Measurements on bulk Cu (Fm-3m) find a band gap of 0 eV (a metal, no gap).
Q: What does revPBE give for Cu (001) (14.3 Å film)?
A: The theoretical band gap E$_g$ is 0.00 eV.

Measurements on CdS (P63mc) find a band gap of 2.45 eV (wurtzite, direct).
Q: What does HSEsol give for wurtzite CdS [P6$_3$mc]?
A: The theoretical band gap E$_g$ is 2.04 eV.